Cd3ZnS3Te (P3m1) was studied in LDA, where its B0 equals 60 GPa.

Ag2ZnSiSSe3 (Cm) was studied in HSE06, where its cell volume per atom equals 23.5 Å3/atom.

monoclinic AlLuCl6 (#5) was studied in MACE-MPA-0+D3(BJ) (machine-learned potential), where its B0 equals 15 GPa.

orthorhombic AgRb3Cs2O2Te (#25) was studied in GAM, where its polycrystalline shear wave velocity equals 1.218 km/s and its θD from the mean sound velocity equals 120.2 K.

Within LDA, rhombohedral BiMgCaI (#166) is found to have an E_f of -1.10 eV atom⁻¹.

ZnSnSe (P3m1) (on the lattice of HgSnSe) was studied in HISS, where its minimum optical phonon frequency ω_min at the Γ point (imaginary modes negative) equals 44.96 1/cm.

Within LDA, orthorhombic AlInAgZr (#47) is found to have an E_f of -0.37 eV atom⁻¹.

CdI2-type TiTe2 (under uniaxial strain of +1.5% in the [1-100] direction, other dimensions fixed) was studied in rVV10 (remark: without LO-TO splitting), where its maximum zone-center phonon frequency (no LO-TO splitting) equals 245 1/cm.

tetragonal Pd2CaPAs (#107) was studied in r2SCAN-L, where its calculated band-gap energy equals 0.00 eV.

Within r²SCAN, V4Fe (I4/m) (at 6 GPa) is found to have a cell volume per atom of 12.1 Å3/atom.

orthorhombic Cu2GeS2Te (#44) was studied in HSE06, where its calculated direct gap Eg,dir equals 1.290 eV and its hole conductivity effective mass (directional harmonic mean) equals 0.310 m0.

trigonal AlInN2 (#156) (+0.5% uniaxial deformation along [0001]) was studied in PBEsol, where its hole conductivity effective mass (directional harmonic mean) equals 0.391 m0, its elastic strain energy equals 0.282 meV per atom and its uniaxial tensile stress (negative in compression) equals 1.433 GPa.

tetragonal VZr2C3 (#123) (in the Ta2VC3 lattice) was studied in r²SCAN, where its mean nearest-neighbour distance equals 2.128 angstrom and its average distance from the Zr site to its 6 nearest neighbors equals 2.206 angstrom.

Within r²SCAN, tetragonal In3Ru (#136) ((110) biaxial strain, ε = -1%) is found to have a unit-cell parameter a of 7.011 angstrom, a c of 7.226 angstrom, a mass per unit volume of 8.332 g/cm^3, a mean nearest-neighbour distance of 2.660 angstrom, a shortest Ru nearest-neighbour distance of 2.633 angstrom and a maximum first-shell Ru–neighbour separation r_max of 3.110 angstrom. When unstrained In3Ru (P42/mnm) is measured, a = 6.995, c = 7.236 Å (powder X-ray diffraction).

Within PBEsol, triclinic Sn2Ba4SeS7 (#1) is found to have a minimum optical phonon frequency ω_min at the Γ point (imaginary modes negative) of 51.25 1/cm and a polarization-averaged long-wavelength refractive index of 2.320.

rhombohedral GaIn4Sb5 (#160) was studied in PET-OMat-S (machine-learned potential), where its E_f equals -0.11 eV atom⁻¹.

monoclinic CdSiGeO5 (#15) was studied in MACE-MPA-0 (machine-learned potential) (remark: doubtful: the cell is unstable against strain in DFT), where its Voigt–Reuss–Hill shear modulus equals 58.56 GPa, its polycrystalline Young's modulus (Hill) equals 154.1 GPa, its Poisson's ratio νH in the Hill approximation equals 0.316, its polycrystalline P-wave velocity equals 6.275 km/s, its polycrystalline shear wave velocity equals 3.257 km/s and its θD from the mean sound velocity equals 487.6 K.

orthorhombic Al4CuPdLa2 (#38) was studied in r2SCAN+SOC, where its cell volume per atom equals 21.0 Å3/atom.

Within revTPSS, RhPdO2 (R-3m) (-1% uniaxial strain along [11-20]) is found to have a calculated band-gap energy of 0.00 eV. As measured, unstrained RhPdO2 (R-3m) has a band gap of 0 eV (metallic, no gap).

Mo3Ir (Pm-3n) (at 5 GPa) was studied in PBEsol, where its near-Fermi-level density of states (DOS, window half-width ≈ 0.2 eV) equals 1.083 states/eV per atom.

Within PBEsol, orthorhombic AgAsS (#62) is found to have an E_f of -0.06 eV atom⁻¹.

tetragonal B7N5P2 (#119) (at 20 GPa) was studied in PBEsol, where its cell volume per atom equals 6.9 Å3/atom.

Within r²SCAN, GeCu2O4 (Fddd) (+2% biaxial strain in the (110) plane, other dimensions held) is found to have a magnetization M of 0.00 μB per atom.

Within r²SCAN, orthorhombic GaAl3P4 (#38) is found to have a maximum zone-centre phonon frequency ω_max of the modelled cell of 464.0 1/cm and a formation energy referenced to the P42/mnm phases of AlP and GaP of 3.293 meV per atom.

Within LDA+SOC, orthorhombic PtPdSr2Ge6 (#38) is found to have a near-Fermi-level density of states (DOS, window half-width ≈ 0.2 eV) of 0.330 states/eV per atom.

tetragonal RhIr2V (#123) was studied in BEEF-vdW, where its minimum optical phonon frequency ω_min at the Γ point (imaginary modes negative) equals 117.8 1/cm.

Within GAM, tetragonal Al2AsSb (#115) (-0.5% uniaxial deformation along [110]) is found to have a cell volume per atom of 27.3 Å3/atom.

Within r²SCAN, HfSiO4 (I41/amd) (+1.5% uniaxial strain along [001], other dimensions held) is found to have a calculated band-gap energy of 5.92 eV. Experimentally, unstrained HfSiO4 (amorphous) has a band gap of 6.0 eV.

Within SevenNet-0 (machine-learned potential), post-aragonite SrCO3 (remark: without LO-TO splitting) is found to have a maximum zone-center phonon frequency (no LO-TO splitting) of 1468 1/cm. When SrCO3 (Pnma) is measured, the highest zone-centre phonon is 1546 cm⁻¹ (298 K, Raman spectroscopy).

Within BEEF-vdW, tetragonal ZnHgMg2S4 (#115) is found to have an E_f of -0.98 eV atom⁻¹.

monoclinic Te4Sb3AsSe2 (#8) was studied in rVV10, where its minimum optical phonon frequency ω_min at the Γ point (imaginary modes negative) equals 38.81 1/cm.

Within HSE06, rhombohedral Al2Ga2BP5 (#160) is found to have a calculated band-gap energy of 1.66 eV.